First-principles data

With vdW-DF2, we obtain for rock-salt TaC (Fm-3m) a c33 of 611 GPa, a c44 of 158 GPa and a c66 of 158 GPa. When TaC (Fm-3m) is measured, the C44 is 190 GPa (B1, single crystal, neutron data). With HSEsol, we obtain for rock-salt ytterbium monoselenide (Fm-3m) a c33 of 133 GPa, a c44 of 29.7 GPa and a c66 of 29.7 GPa. Calculations on buetschliite (K2CaC2O6) with rev-vdW-DF2 yield a c33 of 53.2 GPa, a c44 of 12.6 GPa and a c66 of 42.8 GPa. With optB86b-vdW, we obtain for cubic boron arsenide a c33 of 269 GPa, a c44 of 146 GPa and a c66 of 146 GPa. Experimentally, it has a C44 of 149 GPa (cubic, single crystal, 298 K). With DFT-PBEsol, we obtain for rutile nickel fluoride (P4_2/mnm) a c33 of 215 GPa, a c44 of 41.2 GPa and a c66 of 98.2 GPa. Measurements on it find a C33 of 220.8 GPa (300 K, ultrasonic pulse superposition), a C44 of 46.5 GPa (300 K, ultrasonic pulse superposition) and a C66 of 99.4 GPa (300 K, ultrasonic pulse superposition). Calculations on diopside (calcium magnesium metasilicate) with rev-vdW-DF2 yield a c33 of 260 GPa, a c44 of 78.7 GPa and a c66 of 74.2 GPa. Calculations on zinc-blende GaSb (F-43m) with r²SCAN+D4 yield a c33 of 88.7 GPa, a c44 of 44.6 GPa and a c66 of 44.6 GPa. As measured, it has a C44 of 42.8 GPa (single crystal, 302 K). Calculations on In2HgTe4 (I-42m) with DFT (LDA) yield a c33 of 44.4 GPa, a c44 of 20.6 GPa and a c66 of 27.0 GPa. In the lab, it shows a C33 of 44.7 GPa (defect stannite, single crystal, 77 K, ultrasonic), a C44 of 21.4 GPa (defect stannite, single crystal, 77 K or room temperature, ultrasonic pulse superposition) and a C66 of 24.1 GPa (defect stannite, single crystal, ultrasonic pulse superposition). With DFT (r2SCAN), we obtain for ZnCr2O4 (Fd-3m) a c33 of 280 GPa, a c44 of 90.0 GPa and a c66 of 90.0 GPa. With vdW-DF2, we obtain for bixbyite indium oxide a c33 of 200 GPa, a c44 of 51.6 GPa and a c66 of 51.6 GPa. Calculations on B2 AgLa with MS2 yield a c33 of 66.6 GPa, a c44 of 24.2 GPa and a c66 of 24.2 GPa. When it is measured, the C44 is 20.9 GPa (270 K, elastic constant measurement). Calculations on NiLaO2 (P4/mmm) with r²SCAN+D3 yield a c33 of 265 GPa, a c44 of 49.7 GPa and a c66 of 91.1 GPa.